1. hexagonal MnTe in P63/mmc, applied [0001]–[1-100] shear of +1.5%: LDA (VWN) (remark: doubtful) electronic DOS in a window of about ±0.2 eV centered on the Fermi energy 0.464 states/eV per atom
2. monoclinic CO2 in C2/c: DFT (PBEsol) (remark: without LO-TO splitting) highest phonon wavenumber at q = 0 (without LO–TO splitting) 1365 cm^-1 [experiment: CO2 (alpha-CO2 (cubic), Pa-3): highest zone-centre phonon = 2344 cm⁻¹ (film, 65 K, infrared transmission spectroscopy)]
3. tetragonal YSc2GaN4 in I4/mmm: mBJ m_e* 0.43 m0
4. Mg4As2S in P-6m2, P-6m2 order with 50% unlike pairs: PW91 volume 28.1 A^3/atom
5. tetragonal NaAlSi in P4/nmm, biaxial ε_∥ = +1.5%, (001) plane: PET-OMat-S (machine-learned potential) volume 21.4 A^3/atom [experiment: unstrained NaAlSi (P4/nmm): volume = 21.03 Å³/atom (diffraction)]
6. rhombohedral MgFeO3 in R-3, biaxial ε_∥ = +2%, (0001) plane: SevenNet-l3i5 (machine-learned potential) E_strain 5.830 meV atom⁻¹, mean biaxial stress (tension positive) 4.490 GPa
7. rhombohedral ZrVCSi in R3m: PET-OMat-S (machine-learned potential) ΔH_f -0.51 eV per atom
8. orthorhombic CoFe in Cmmm, uniaxial [001] strain of +1%, laterally clamped: vdW-DF electronic DOS in a window of about ±0.2 eV centered on the Fermi energy 0.859 states/eV per atom, average Fermi velocity 3.588 10⁵ m/s, spin polarisation near the Fermi level -66.12 %, highest spin moment of any atom 2.573 Bohr magnetons [experiment: unstrained CoFe (Pm-3m): ordered moment = 2.9 μB (for Fe, ordered alloy, neutron diffraction and magnetometer)]